{"formula": "dhcp Pd", "sg": "P63/mmc", "xc": "WC", "D(E) averaged from about 0.2 eV below to about 0.2 eV above EF [states/eV per atom]": 2.249, "mean Fermi speed [10⁵ m/s]": 2.257}
{"formula": "GaAlCO", "sg": "P3m1", "case": "+3.6% [0001] uniaxial strain", "xc": "LAK", "D(E) averaged from about 0.2 eV below to about 0.2 eV above EF [states/eV per atom]": 0.054}
{"formula": "Nb2ZrC", "sg": "P63/mmc", "xc": "r2SCAN+rVV10", "D(E) averaged from about 0.2 eV below to about 0.2 eV above EF [states/eV per atom]": 0.947}
{"formula": "rock-salt ZrN", "sg": "Fm-3m", "experiment": "shear modulus = 157 GPa (cubic rocksalt), Young's modulus = 510 GPa (fcc), C11 = 471 GPa (rock salt), C12 = 88 GPa (295 K, neutron scattering)", "xc": "PBE", "D(E) averaged from about 0.2 eV below to about 0.2 eV above EF [states/eV per atom]": 0.336, "mean Fermi speed [10⁵ m/s]": 10.11, "isotropic shear modulus μ (Hill approximation) [GPa]": 155.0, "polycrystalline Young's modulus (Hill) [GPa]": 386.1, "C11 [GPa]": 543.1, "C12 [GPa]": 107.2}
{"formula": "SiGe", "sg": "P63/mmc", "xc": "r2SCAN", "D(E) averaged from about 0.2 eV below to about 0.2 eV above EF [states/eV per atom]": 0.337, "mean Fermi speed [10⁵ m/s]": 11.83, "total-energy difference E − E_Cm [meV per atom]": 431.3}
{"formula": "TiTaSi4", "sg": "Amm2", "xc": "LDA", "D(E) averaged from about 0.2 eV below to about 0.2 eV above EF [states/eV per atom]": 0.422}
{"formula": "tetragonal CrB", "sg": "I41/amd", "case": "+6.75% [110]/[001] shear strain", "xc": "SCAN", "D(E) averaged from about 0.2 eV below to about 0.2 eV above EF [states/eV per atom]": 0.513}
{"formula": "PbTiCSn", "sg": "Pmm2", "case": "pressure: 3 GPa", "xc": "PBE+D3(BJ)", "D(E) averaged from about 0.2 eV below to about 0.2 eV above EF [states/eV per atom]": 0.561}
{"formula": "ZrTaNb2N4", "sg": "P-6m2", "case": "+1.5% [0001] uniaxial strain", "xc": "r2SCAN+rVV10", "D(E) averaged from about 0.2 eV below to about 0.2 eV above EF [states/eV per atom]": 0.219}
{"formula": "BaTiTe3", "sg": "P63/mmc", "xc": "rSCAN", "D(E) averaged from about 0.2 eV below to about 0.2 eV above EF [states/eV per atom]": 0.397}
{"formula": "TaNbP2", "sg": "P-6m2", "case": "+0.75% (0001) biaxial strain", "xc": "PBEsol+SOC", "remark": "doubtful", "D(E) averaged from about 0.2 eV below to about 0.2 eV above EF [states/eV per atom]": 0.189}
{"formula": "Ru4Co", "sg": "R-3m", "case": "-2.4% (0001) biaxial strain", "xc": "PBE", "D(E) averaged from about 0.2 eV below to about 0.2 eV above EF [states/eV per atom]": 1.222, "degree of spin polarisation around EF [%]": -5.29, "largest on-site spin moment [μ_B]": 1.327, "strain energy [meV per atom]": 34.14, "average of the two in-plane principal stresses (tension taken as positive) [GPa]": -18.06}